DFT results

Calculations on CaLaAuSi₃ (Amm2) with DFT (PBEsol) (remark: doubtful) yield a D(E) averaged from about 0.4 eV below to about 0.4 eV above EF of 0.407 states/eV per atom.
Calculations on WVO₄ (P2/m) with RPBE yield a D(E) averaged from about 0.4 eV below to about 0.4 eV above EF of 0.451 states/eV per atom and a maximum atom-resolved spin moment of 1.660 Bohr magnetons.
Calculations on Ta₂Si₄C₅ (R-3m) (pressure: 3 GPa) with rVV10 yield a D(E) averaged from about 0.4 eV below to about 0.4 eV above EF of 0.181 states/eV per atom.
Calculations on NiCr2S4 (Fd-3m) with DFT-LDA yield a D(E) averaged from about 0.4 eV below to about 0.4 eV above EF of 0.577 states/eV per atom, a spin polarization near the Fermi level of 52.65 % and a maximum atom-resolved spin moment of 2.212 Bohr magnetons. Experimentally, NiCr2S4 (C2/m) has an ordered moment of 1.57 μB (for Cr, 1.8 K, powder neutron diffraction).
Calculations on Sr₂Ag₅Zn₅ (P6mm) (biaxial ε∥ = +1.5%, (0001) plane) with DFT (PBE) (remark: doubtful) yield a D(E) averaged from about 0.4 eV below to about 0.4 eV above EF of 0.468 states/eV per atom and a ΔE vs. the undeformed cell of 2.691 meV/atom.
Calculations on Fe2OF3 (Cmcm) (-1% biaxial strain in the (001) plane) with DFT (PBE) (remark: not the ground state) yield a D(E) averaged from about 0.4 eV below to about 0.4 eV above EF of 0.696 states/eV per atom, a spin polarization near the Fermi level of -81.23 %, a maximum atom-resolved spin moment of 3.954 Bohr magnetons, a ΔE vs. the undeformed cell of 1.447 meV/atom and a half-trace of the in-plane stress tensor (compression negative) of -1.519 GPa.
Calculations on NbCu₅ (P6₃22) with DFT (PBE) (remark: doubtful: the average over energy may be far from the value at the Fermi level itself, and can even change the other way) yield a D(E) averaged from about 0.4 eV below to about 0.4 eV above EF of 0.624 states/eV per atom.
Calculations on SnMo3Te8 (Pmm2) with SCAN yield a D(E) averaged from about 0.4 eV below to about 0.4 eV above EF of 0.405 states/eV per atom.
With DFT (PBEsol), we obtain for HfZrCN (Pm) (+1% uniaxial strain along [010]) a D(E) averaged from about 0.4 eV below to about 0.4 eV above EF of 0.240 states/eV per atom, a ΔE vs. the undeformed cell of 1.564 meV/atom and an applied uniaxial stress (σ > 0 for tension) of 4.389 GPa.
With DFT (PBE), we obtain for Fe₃Co₄Ni₂Ga₃ (P-3m1) a D(E) averaged from about 0.4 eV below to about 0.4 eV above EF of 0.672 states/eV per atom, a spin polarization near the Fermi level of -37.55 % and a maximum atom-resolved spin moment of 2.825 Bohr magnetons.
With DFT-LDA, we obtain for NaInSTe (Pmm2) (on the lattice of NaBiSTe) (remark: doubtful) a D(E) averaged from about 0.4 eV below to about 0.4 eV above EF of 0.509 states/eV per atom.
Calculations on TiMo₂ReS₈ (P-6m2) (sheared by +4.5% between the [11-20] and [1-100] axes) with rev-vdW-DF2 (remark: doubtful) yield a D(E) averaged from about 0.4 eV below to about 0.4 eV above EF of 0.295 states/eV per atom.